At the r2SCAN level, vanadium titanium zirconium nitride (V2TiZr2N5) in R3m shows a density of states N(E) averaged over approximately EF ± 0.2 eV of 0.506 states/eV per atom.
At the HISS level, Pt2NiAgCo8 in P2/m (-2% uniaxial strain along [010]) shows a density of states N(E) averaged over approximately EF ± 0.4 eV of 0.231 states/eV per atom, a spin polarisation of the electronic states near the Fermi level of -30.91 % and a largest single-site spin moment (m_max) of 2.289 μB.
At the PET-OMat-S (machine-learned potential) level, Cu in Fm-3m shows a polycrystalline longitudinal sound velocity of 4.847 km/s, a polycrystalline transverse sound velocity of 2.337 km/s and an elastic Debye temperature θD of 343.7 K. Experiment gives it a longitudinal speed of sound of 4560 m/s, a transverse speed of sound of 2325 m/s, or 2.325 km/s (298 K, annealed) and a Debye temperature of 344 K (fcc).
According to HSE06+D3, Ga2TeSe4 in C2/m has a cell volume per atom of 27.3 Å3/atom.
At the MS-PBEl level, tantalum tin carbide (Ta5Sn2C3) in R-3m shows a density of states N(E) averaged over approximately EF ± 0.2 eV of 0.453 states/eV per atom.
At the TPSS level, zircon-type ScVO4 in I41/amd shows a calculated lowest direct band-gap energy E_dir of 2.803 eV. Measurements on ScVO4 (I41/amd) find an optical gap of 3.49 eV (77 K, lowest band of the luminescence excitation spectrum).
At the PBEsol level, a freestanding sheet of ScGeBiTe4 (+0.5% in-plane biaxial strain) shows a calculated lowest direct band-gap energy E_dir of 0.893 eV.
According to r2SCAN, the Zr-Cu compound Zr5Cu3 in P4/mmm has a cell length a of 3.210 Å, a length of lattice vector c of 14.59 Å, a crystallographic density Dx of 7.144 g/cc, an average nearest-neighbour interatomic distance of 2.843 Å, a shortest Zr–neighbor distance in the first coordination shell of 2.817 Å and a maximum first-shell Zr–neighbour separation r_max of 3.469 Å.